DFT results

| crystal | space group | case | method | remark | result | lab value |
|---|---|---|---|---|---|---|
| CrMoCN | P3m1 | +2% biaxial strain in the (0001) plane | DFT-PBEsol | - | ε⊥ (normal to the (0001) plane) -0.905 % | - |
| barium iron lead oxide (Ba₂FePbO₆) | P4/mmm | - | DFT-PBEsol | - | atomic volume 13.9 Å3/atom | - |
| Rh-Ga compound RhGa | P2₁3 | +1% biaxial strain in the (001) plane | PET-MAD-S 1.6 (machine-learned potential) | - | atomic volume 14.2 Å3/atom | unstrained RhGa (Pm-3m): volume = 13.55 Å³/atom (diffraction) |
| WSi | P4/nmm | - | DFT-PBEsol | - | K0 255 GPa | - |
| V-Pd compound VPd₃ | Fmmm | +2% biaxial strain in the (001) plane, other dimensions held | MEAM (force field) | - | energy relative to the unstrained structure 14.93 meV atom⁻¹; half-trace of the in-plane stress tensor (compression negative) 7.839 GPa | - |
| PbSrAsBr | R3m | - | DFT (LDA) | - | electron effective mass 0.25 m_0 | - |
| WMo2S2Se4 | Cm | - | GFN1-xTB (tight binding) | doubtful: it relaxed to a cell whose proportions differ from the given one's by over 8% | lowest zone-centre optic mode frequency (negative when imaginary) 81.08 cm^-1 | - |
| TaWS2Te2 | P3m1 | -3.6% biaxial strain in the (0001) plane | r2SCAN+D3(BJ) | doubtful: the average over energy may be far from the value at the Fermi level itself, and can even change the other way | density of states within about 0.4 eV of the Fermi energy 0.491 states/eV per atom | - |
| barium bismuth tantalum oxide (Ba₂BiTaO₆) | R3̄ | - | DFT (LDA) | doubtful: the cell's symmetry or starting geometry may have kept it from a lower structure | electron effective mass 0.47 m_0 | - |
| cesium indium chloride (Cs₂InCl₅) | P4/mmm | - | PET-OMat-S (machine-learned potential) | - | atomic volume 38.2 Å3/atom | - |
| Mg4SSe3 | Pmm2 | - | DFT (LDA) | doubtful | reciprocal of the direction-averaged inverse hole effective mass 0.848 m_0 | - |
| Y4Sb3Te | Pmm2 | - | PET-OMAD-S (machine-learned potential) | - | formation energy per atom -1.22 eV per atom | - |